First-principles data

[PBEsol] SrCr2As2 [I4/mmm, no. 139] (remark: not the ground state): a = 3.967 angstrom, cell parameter along the c axis = 12.13 angstrom; vs lab value: a = 3.918, c = 13.05 Å
[HSE06] BaTa6O16 [Amm2, no. 38], phosphorus at the oxygen position (site 4 of 10), substitution level 1/32: a = 3.866 angstrom, lattice parameter b = 10.63 angstrom, cell parameter along the c axis = 15.17 angstrom, average nearest-neighbor distance at the 2-coordinate dopant site = 2.356 angstrom, per-atom volume change ΔV/V0 = 3.676 %
[PBEsol] AgHgPS4 [Pc, no. 7]: a = 6.222 angstrom, lattice parameter b = 6.403 angstrom, cell parameter along the c axis = 9.649 angstrom
[r2SCAN] Mg3ZnSi2O8 [P-3m1, no. 164], gallium at the silicon position, substitution level 1/6: a = 5.919 angstrom, cell parameter along the c axis = 4.828 angstrom, average nearest-neighbor distance at the 4-coordinate dopant site = 1.852 angstrom, per-atom volume change ΔV/V0 = 0.648 %
[r2SCAN] La3Ag3In [P-1]: a = 4.613 angstrom, lattice parameter b = 6.105 angstrom, cell parameter along the c axis = 15.30 angstrom
[r2SCAN] B3 AlAs: a = 5.678 angstrom; vs lab value: a = 5.66 Å (cubic, single crystal, 300 K)
[r2SCAN] MgBi4O8 [P-1, no. 2], fluorine at the oxygen position (next to 3 Bi), substitution level 1/16: a = 6.292 angstrom, lattice parameter b = 6.300 angstrom, cell parameter along the c axis = 6.465 angstrom, average nearest-neighbor distance at the 3-coordinate dopant site = 2.448 angstrom, per-atom volume change ΔV/V0 = 0.834 %
[HSE06] CaOF [C2/m, no. 12], nitrogen at the oxygen position, 25% N doping: a = 6.490 angstrom, lattice parameter b = 3.906 angstrom, cell parameter along the c axis = 6.396 angstrom, average distance from the dopant atom to the nearest neighboring atom = 1.362 angstrom, per-atom volume change ΔV/V0 = 1.429 %
[r2SCAN] zinc-blende SiC, niobium at the silicon position, substitution level 1/27: a = 4.376 angstrom, average nearest-neighbor distance at the 4-coordinate dopant site = 2.033 angstrom, per-atom volume change ΔV/V0 = 1.353 %
[r2SCAN] ordered Ta0.5Nb0.5W [F-43m, no. 216], zirconium at the tantalum position, 12.5% Zr doping: a = 6.458 angstrom, average nearest-neighbor distance at the 8-coordinate dopant site = 2.824 angstrom, per-atom volume change ΔV/V0 = 0.515 %
[r2SCAN] Fe6AlGe [P-6m2, no. 187], cobalt at the iron position (site 1 of 2), substitution level 1/18: a = 5.172 angstrom, cell parameter along the c axis = 4.221 angstrom, average nearest-neighbor distance at the 12-coordinate dopant site = 2.569 angstrom, per-atom volume change ΔV/V0 = -0.352 %
[r2SCAN] Cd3HgS3Se [R3m, no. 160], bismuth at the mercury position, substitution level 1/4: a = 4.239 angstrom, cell parameter along the c axis = 41.83 angstrom, average nearest-neighbor distance at the 4-coordinate dopant site = 2.754 angstrom, per-atom volume change ΔV/V0 = 2.500 %
[r2SCAN] Mg4Zn3 [R-3, no. 148]: a = 12.32 angstrom, cell parameter along the c axis = 5.768 angstrom
[r2SCAN] La2Ni2Sn [P4/mbm, no. 127]: a = 7.581 angstrom, cell parameter along the c axis = 3.907 angstrom, ρ = 7.601 g/cm³, mean nearest-neighbour distance = 2.783 angstrom, shortest interatomic distance = 2.517 angstrom
[r2SCAN] wolframite InNbO4, sodium at the indium position, substitution level 1/4: a = 4.883 angstrom, lattice parameter b = 5.893 angstrom, cell parameter along the c axis = 5.197 angstrom, average nearest-neighbor distance at the 6-coordinate dopant site = 2.299 angstrom, per-atom volume change ΔV/V0 = 2.995 %
[PBEsol] Ag8Zn2Ga, (001) film, about 12 Å thick (on the ordered crystal's own axes): a = 4.111 angstrom, lattice parameter b = 14.13 angstrom, mean nearest-neighbour distance = 2.704 angstrom, vertical distance between the top and bottom atoms = 11.29 angstrom